First-principles data

crystal; space group; system; method; remark; result; experiment
AlAs₂B₂P; Imm2; +3.6% strain along [010], no Poisson relaxation; DFT (PBEsol); without LO-TO splitting; highest zone-center phonon frequency 651 cm⁻¹; -
As₂Ga₄GeSe; I-42m; -; evGW@r2SCAN; -; calculated smallest direct gap 1.575 eV; -
KIn2; Imma; -; SOGGA; -; volume 30.6 Å³ per atom; -
strontium aluminate; C2; under biaxial strain of +1.5% in the (010) plane, other dimensions fixed; DD-r2SCANH; -; calculated smallest direct gap 7.936 eV; unstrained SrAl2O4 (P21): band gap 6.5 eV